First-principles data

| Compound | Symmetry | Case | Functional | Mean atomic volume [A^3/atom] | expt. |
|---|---|---|---|---|---|
| Al$_{3}$Ga$_{2}$O$_{8}$ | C2/m, #12 | uniaxially strained by -1.5% along [100] | MACE-MPA-0 (machine-learned potential) | 10.1 | - |
| Ru$_{4}$WV$_{5}$ | P4/mmm, #123 | - | GGA-PBEsol | 13.3 | - |
| ordered Hf$_{0.5}$Zr$_{0.5}$SnAs | I-4m2, #119 | - | r²SCAN | 21.6 | - |
| La$_{2}$SbTe | Cmme, #67 | - | LDA | 32.7 | - |
| In3GaAl4SbAs7 | Pm | +2.4% biaxial strain in the (100) plane | HSE | 26.3 | - |
| zinc fluorotitanate | Fm-3m, #225 | under 4 GPa pressure | GGA-PBEsol | 14.1 | - |
| CrB-type vanadium monoboride | - | uniaxially strained by -1.5% along [010] | PET-OMAD-S (machine-learned potential) | 8.8 | unstrained VB (Cmcm): volume = 9.16 Å³/atom (295 K, diffraction) |
| BiTaO4 | I41/amd | - | GGA-PBEsol | 15.7 | BiTaO4 (Pnna): volume = 13.72 Å³/atom (diffraction) |
| MnCd$_{3}$Te$_{4}$ | R3m, #160 | - | SevenNet-l3i5 (machine-learned potential) | 35.2 | - |
| Pb2Sc2S3Po2 | P-3m1 | - | r2SCAN+rVV10 | 26.7 | - |
| Mo$_{2}$TiS$_{8}$ | P-3m1, #164 | under 2 GPa pressure | HSE06+D3(BJ) | 20.7 | - |
| MoV$_{2}$O$_{8}$ | Cmm2, #35 | - | SCAN | 12.9 | volume = 13.18 Å³/atom (diffraction) |
| WV$_{4}$ | R-3m, #166 | under 3 GPa pressure | GGA-PBEsol | 13.3 | - |
| Pd$_{3}$ZrSr$_{2}$Sb$_{4}$ | P-4m2, #115 | - | LDA | 23.5 | - |
| 1T-niobium(IV) sulfide | - | uniaxially strained by -1.5% along [0001] | r2SCAN+D3(BJ) | 18.9 | - |
| sodium metatantalate | Cmmm, #65 | - | r²SCAN | 12.8 | NaTaO3 (Pnma): volume = 11.74 Å³/atom (diffraction) |
| CdAg$_{2}$GeSSe$_{3}$ | Cm, #8 | - | HSE | 25.7 | - |
| ruthenium monophosphide | Immm, #71 | - | PET-MAD-S 1.6 (machine-learned potential) | 13.4 | - |
| InRuNbSc | P4mm, #99 | uniaxially strained by +0.8% along [100] | r²SCAN | 18.8 | - |
| ordered Hf$_{1.5}$Zr$_{0.5}$As$_{2}$O | Amm2, #38 | - | MACE-MPA-0 (machine-learned potential) | 28.3 | - |
| AgBC4N4 | P-43m | - | PET-OMat-S (machine-learned potential) | 19.2 | - |
| TiHgCu$_{2}$S$_{4}$ | I-42m, #121 | - | HSE | 20.4 | - |
| Pd$_{14}$PtFe | Amm2, #38 | - | EAM (force field) | 14.6 | - |
| C$_{4}$H$_{5}$BrN$_{2}$O | P-1, #2 | under 3 GPa pressure | PET-OMat-S+D3(BJ) (machine-learned potential) | 9.3 | C4H5BrN2O (P-1) at ambient pressure: volume = 11.53 Å³/atom (293 K, diffraction) |